1. Ba₃SiO (space group Imma): r2SCAN meta-GGA lattice constant a 7.564 Å, lattice constant b 10.78 Å, lattice constant c 7.574 Å
2. Sn₄SSe₂Te (space group P4mm): DFT (PBEsol) lattice constant a 4.246 Å, lattice constant c 12.07 Å, density 6.048 g/cm³, mean distance to the nearest neighbour 2.835 Å, mean distance from Sn to its 5 nearest neighbours 2.972 Å
3. NdTe₂ (neodymium ditelluride) (space group P4/nmm): DFT (PBEsol) lattice constant a 4.419 Å, lattice constant c 9.013 Å, density 7.539 g/cm³, mean distance to the nearest neighbour 3.190 Å, mean distance from Nd to its 9 nearest neighbours 3.273 Å; vs experimental value: a = 4.377, c = 9.06 Å (Cu2Sb type)
4. LaIr₂Ga₂ (space group I4/mmm): r2SCAN meta-GGA lattice constant a 4.305 Å, lattice constant c 10.16 Å
5. Ti₄AlSnC₂ (space group P6̄m2): r2SCAN meta-GGA lattice constant a 3.111 Å, lattice constant c 13.71 Å, density 5.217 g/cm³, mean distance to the nearest neighbour 2.319 Å, shortest distance between two atoms 2.117 Å
6. TlCuHfS₃ (space group Cmcm), phosphorus atom occupying a sulfur lattice site (3-fold site), 1 out of 18: r2SCAN meta-GGA lattice constant a 3.687 Å, lattice constant b 14.35 Å, lattice constant c 9.772 Å, mean distance from the doped site to its 3 nearest neighbours 2.476 Å, change in volume per atom 0.378 %
7. ScZr₂PdCu₂Al₃ (space group Amm2): r2SCAN meta-GGA lattice constant a 4.055 Å, lattice constant b 11.37 Å, lattice constant c 6.607 Å
8. BaAg2Al (space group P63/mmc), Au substituting for Ag, 1 in 16: r2SCAN meta-GGA lattice constant a 4.623 Å, lattice constant c 11.59 Å, mean distance from the doped site to its 6 nearest neighbours 2.769 Å, change in volume per atom -0.293 %
9. Pd₃ZnIn₂ (space group P4/mmm): r2SCAN meta-GGA lattice constant a 3.165 Å, lattice constant c 9.752 Å
10. In₂Ga₅Sb₇ (space group Cm), tellurium atom occupying an antimony lattice site (site 1 of 7), 14.3% Te substitution: r2SCAN meta-GGA lattice constant a 14.76 Å, lattice constant b 4.492 Å, lattice constant c 13.35 Å, mean distance from the doped site to its 4 nearest neighbours 2.847 Å, change in volume per atom 2.959 %
11. Sr₂LaInTe₄ (space group P2/m), iodine atom occupying a tellurium lattice site (next to 2 In, 1 La and 3 Sr), 1 out of 16: r2SCAN meta-GGA lattice constant a 8.052 Å, lattice constant b 4.703 Å, lattice constant c 8.331 Å, mean distance from the doped site to its 6 nearest neighbours 3.479 Å, change in volume per atom 0.040 %
12. CdSnAsSb (space group Cc): r2SCAN meta-GGA lattice constant a 9.001 Å, lattice constant b 9.010 Å, lattice constant c 7.631 Å
13. Sn₂PO₄Cl (space group Ama2): HSE06 hybrid DFT lattice constant a 13.61 Å, lattice constant b 8.903 Å, lattice constant c 4.841 Å; vs experimental value: a = 13.52, b = 8.673, c = 4.74 Å (diffraction, on the paper's own axes)
14. Ga₂Te₅ (digallium pentatelluride) (space group C2/m): HSE06+D3 lattice constant a 13.58 Å, lattice constant b 4.151 Å, lattice constant c 10.06 Å, density 5.664 g/cm³, mean distance to the nearest neighbour 2.658 Å, β of the conventional cell 126.5 °; vs experimental value: Ga2Te5 (tetragonal, I4/m): density 5.85 g/cm³ (single crystal, directly measured density)
15. Mg₃Zn₈Ga (space group Cm): r2SCAN meta-GGA lattice constant a 8.896 Å, lattice constant b 5.162 Å, lattice constant c 8.876 Å
16. HfInN₂ (space group P4/nmm): r2SCAN meta-GGA lattice constant a 3.207 Å, lattice constant c 9.475 Å, density 10.95 g/cm³, mean distance to the nearest neighbour 2.270 Å, mean distance from Hf to its 6 nearest neighbours 2.301 Å
17. Nb2W2STe7 (space group P3m1): r2SCAN+rVV10 lattice constant a 3.554 Å, lattice constant c 27.80 Å
18. Ni5GeSi (space group P4/mmm), Zn substituting for Ge, 1 in 4: r2SCAN meta-GGA lattice constant a 3.626 Å, lattice constant c 6.111 Å, mean distance from the doped site to its 12 nearest neighbours 2.522 Å, change in volume per atom 0.044 %
19. Sc2RuBi (space group P4/mmm), Mn substituting for Sc, 1 in 16: r2SCAN meta-GGA lattice constant a 3.255 Å, lattice constant c 7.968 Å, mean distance from the doped site to its 13 nearest neighbours 3.096 Å, change in volume per atom -0.152 %
20. In₃GaAl₂Sb₆ (space group P2), silicon atom occupying an aluminum lattice site, 1 out of 4: r2SCAN meta-GGA lattice constant a 6.372 Å, lattice constant b 6.406 Å, lattice constant c 10.01 Å, mean distance from the doped site to its 4 nearest neighbours 2.666 Å, change in volume per atom 0.640 %
21. YRe₄Si₂ (space group P4₂/mnm): r2SCAN meta-GGA lattice constant a 7.354 Å, lattice constant c 4.131 Å
22. La4RhGa3 (space group Pmm2): r2SCAN meta-GGA lattice constant a 4.316 Å, lattice constant b 4.536 Å, lattice constant c 10.92 Å
23. LaScB₂O₆ (space group R3̄), barium atom occupying a lanthanum lattice site, 1 out of 4: r2SCAN meta-GGA lattice constant a 5.014 Å, lattice constant c 16.65 Å, mean distance from the doped site to its 6 nearest neighbours 2.644 Å, change in volume per atom 2.267 %
24. La₂GaSi₅ (space group Amm2): r2SCAN meta-GGA (remark: doubtful: the k-mesh, or the interpolation on it, may be too coarse) lattice constant a 4.613 Å, lattice constant b 6.360 Å, lattice constant c 11.05 Å
25. Ta₂V₂GeSi (space group P4mm), aluminum atom occupying a germanium lattice site, 1 out of 4: r2SCAN meta-GGA lattice constant a 3.557 Å, lattice constant c 7.049 Å, mean distance from the doped site to its 9 nearest neighbours 2.620 Å, change in volume per atom 0.259 %
26. Rh₃IrGe₄ (space group Pm): r2SCAN meta-GGA lattice constant a 5.644 Å, lattice constant b 3.375 Å, lattice constant c 6.392 Å
27. Hf₃TiO₈ (space group P4̄3m), fluorine atom occupying an oxygen lattice site (3-fold site), 1 out of 16: r2SCAN meta-GGA lattice constant a 5.039 Å, mean distance from the doped site to its 3 nearest neighbours 2.161 Å, change in volume per atom 0.578 %
28. Sr2Mg6Zn3 (space group P31m): r2SCAN meta-GGA lattice constant a 8.576 Å, lattice constant c 4.448 Å
29. BaIn₆Ga₂ (space group P4/mmm): DFT (PBEsol) lattice constant a 4.578 Å, lattice constant c 10.97 Å, density 6.975 g/cm³, mean distance to the nearest neighbour 2.950 Å, mean distance from Ga to its 5 nearest neighbours 2.809 Å
30. NiAl₈ (space group I4/mmm), gallium atom occupying an aluminum lattice site (next to 11 Al and 1 Ni), 1 out of 24: r2SCAN meta-GGA lattice constant a 8.326 Å, lattice constant c 3.904 Å, mean distance from the doped site to its 12 nearest neighbours 2.808 Å, change in volume per atom 0.203 %
31. Ta₁₀Ga₆C (space group P3̄1m), silicon atom occupying a gallium lattice site, 1 out of 12: r2SCAN meta-GGA lattice constant a 7.676 Å, lattice constant c 5.243 Å, mean distance from the doped site to its 12 nearest neighbours 2.825 Å, change in volume per atom -0.412 %
32. GaAl₅As₃Sb₃ (space group Pm): r2SCAN meta-GGA lattice constant a 7.259 Å, lattice constant b 4.190 Å, lattice constant c 10.24 Å